Simulation summary

Task: estimate the HSE06 hybrid DFT result for ordered Ga₀.₅Al₀.₅As [#160].
Answer: calculated min. direct gap 1.901 eV

Task: estimate the r2SCAN meta-GGA result for Cd₅SSeTe₃ [#160] (biaxially strained by +1.5% in the (0001) plane).
Answer: calculated electronic band gap 0.6 eV

Task: estimate the DFT (PBEsol) result for RuCo₄Ni [#156].
Answer: magnetic moment per atom 1.1 μ_B/atom

Q: What does r2SCAN+D3(BJ) give for BiNS₂Cl₆ [#71]?
A: The direction-averaged hole mass mh (harmonic mean) is 1.330 m0.

Q: What does DFT (PBEsol) give for Ti2Cu3 [P4/nmm] (+2.4% biaxial strain in the (001) plane)?
A: The mean atomic volume is 14 Å3/atom.
When unstrained Ti2Cu3 (P4/nmm) is measured, the volume is 13.67 Å³/atom (diffraction).

Q: What does HSE06 hybrid DFT give for Na₂PbI₄ [#65]?
A: The mean atomic volume is 40 Å3/atom.

Q: What does HSE06 hybrid DFT give for alpha-Mg₂V₂O₇ (uniaxial strain ∥ [010]: -1%) (remark: without LO-TO splitting)?
A: The highest optical phonon frequency at Γ is 1037 cm^-1.

Task: estimate the r2SCAN meta-GGA result for Cu₂Al [#139].
Answer: bulk modulus B 147 GPa

Task: estimate the TASK result for ZrPt₄S₇Se₃ [#156] (remark: doubtful: the gap is so narrow that the bands may be crossed or inverted).
Answer: calculated electronic band gap 0.1 eV

Task: estimate the TPSS result for CsOsF₆ [#166] (uniaxial strain ∥ [11̄00]: +1%, transverse dimensions constant).
Answer: magnetic moment per atom 0.4 μ_B/atom

Task: estimate the HSE06 hybrid DFT result for RbKLu₂P₂O [#107] (using the RbKSc₂P₂O cell parameters).
Answer: calculated min. direct gap 0.912 eV

Task: estimate the DFT-LDA result for Cd₃AsCl₃ [#6].
Answer: direction-averaged hole mass mh (harmonic mean) 0.215 m0

Task: estimate the BEEF-vdW result for PbHgSeTe [#156].
Answer: E_form -0.2 eV per atom

Q: What does PBEsol+D3 give for Sb2Ga2SSe5 [P-3m1]?
A: The calculated electronic band gap is 0.0 eV.

Task: estimate the WC result for Cu₂InBTe₄ [#82].
Answer: direction-averaged hole mass mh (harmonic mean) 0.148 m0

Q: What does HSE06 hybrid DFT give for Ta₃PbC [#63]?
A: The calculated electronic band gap is 0.0 eV.